| crystal | space group | case | theory | remark | result | measured |
|---|---|---|---|---|---|---|
| RbCoF3 | Pm-3m | on the r2SCAN+U structure | G0W0@r2SCAN | by VASP | computed bandgap 5.83 eV | - |
| perovskite KMgF3 | Pm-3m | - | RPBE | - | high-frequency dielectric constant 2.02 | electronic permittivity = 1.85 (single crystal, infrared reflectivity at room temperature) |
| Sn₂ZnSr₂OS₆ | P4̄2₁m | - | r2SCANh | - | computed smallest valence-to-conduction band separation at the same k-point 3.22 eV | band gap = 3.52 eV |
| GaCl₃ | C2/m | - | PBE0 | - | computed smallest valence-to-conduction band separation at the same k-point 6.60 eV | - |
| WNa₃O₄Cl | P4/nmm | - | r2SCAN+D4 | - | heat of formation -2.30 eV per atom | - |
| α-CsCl | Pm-3m | - | r2SCAN meta-GGA | - | heat of formation -2.24 eV per atom | formation enthalpy = -443.04 kJ/mol (298 K) |
| PbVO2(SeO3)F | Pbca | - | vdW-DF2 | - | lattice constant a 8.345 Å; lattice constant b 13.346 Å; c-axis lattice parameter 10.120 Å | a = 8.147, b = 13.026, c = 9.812 Å (293 K, diffraction, on the paper's own axes) |
| cubic perovskite ZrBaO₃ | - | - | optB86b-vdW | - | shear modulus (isotropic average) 97.8 GPa; aggregate Young's modulus 243 GPa; isotropic Poisson ratio ν 0.245; elastic tensor component C11 315 GPa; elastic tensor component C12 81.0 GPa; elastic tensor component C13 81.0 GPa | shear modulus = 103 GPa, Young's modulus = 240.5 GPa (polycrystal, 96% dense, 298 K), Poisson's ratio = 0.237 (polycrystal, 96% dense, 298 K) |
| O'3-NiNaO₂ | - | - | r2SCAN+D4 | - | lattice constant a 5.320 Å; lattice constant b 2.818 Å; c-axis lattice parameter 5.532 Å; β 110.84 ° | a = 5.321, b = 2.844, c = 5.582 Å (powder diffraction, on the paper's own axes) |
| Ta₅Ge₃ | I4/mcm | - | revPBE+D3 | - | heat of formation -0.48 eV per atom | - |
| cubic Rb₂TeI₆ | - | - | revPBE+D3 | - | lattice constant a 11.602 Å | - |
| cristobalite-type BPO₄ | I4̄ | - | MS2 | - | heat of formation -2.36 eV per atom | - |
| 1T-PtS₂ | - | - | r2SCAN meta-GGA | the highest of several in any direction | ωLO(Γ) 328 1/cm | - |
| MnLiPO₄ | Pnma | - | DFT (PBE) | - | heat of formation -2.09 eV per atom | - |
| Magnéli phase V₄O₇ | - | - | revPBE+D3 | - | heat of formation -2.19 eV per atom | formation enthalpy = -631 kcal/mol (298 K) |
| Mg₂EuSb₂ | P3̄m1 | - | r2SCANh | - | heat of formation -0.96 eV per atom | - |
| Bi₄Pb₇Se₁₃ | C2/m | on the r2SCAN+rVV10 structure | r2SCANh | - | computed smallest valence-to-conduction band separation at the same k-point 1.15 eV | band gap = 0.29 eV (monoclinic) |
| dwornikite (NiSO₄·H₂O) | - | - | r2SCAN meta-GGA | in its own antiferromagnetic order | magnetization M 0.00 Bohr magnetons per atom | - |
| TiB | Pnma | - | AM05 | - | V/N 10.4 A^3/atom | volume = 10.67 Å³/atom (diffraction) |
| W₅B₂₁ | P6₃/m | - | optB88-vdW | - | shear modulus (isotropic average) 235 GPa; aggregate Young's modulus 551 GPa; isotropic Poisson ratio ν 0.170 | - |
| rutile MnF₂ | P4₂/mnm | on the r2SCAN+U structure | r2SCAN+U with independent particles and r2SCAN+U's gap, at 589 nm | - | refraction index 1.55; birefringence 0.0243 | refractive index = 1.4 (single crystal, at 6000 nm), size of the birefringence = 0.029 (at 632 nm) |
| Sb₂O₅ | C2/c | - | PBE0 | - | computed bandgap 3.15 eV | Sb2O5 (phase not stated): band gap = 3.0 eV (anodic passive film on the metal) |
| K₂CeP₂O₈ | I4₁/amd | - | MS2 | - | V/N 16.0 A^3/atom | volume = 15.86 Å³/atom (diffraction) |
| PtAs₂ | Pa3̄ | on the r2SCAN structure | r2SCAN0 | - | computed smallest valence-to-conduction band separation at the same k-point 2.06 eV | - |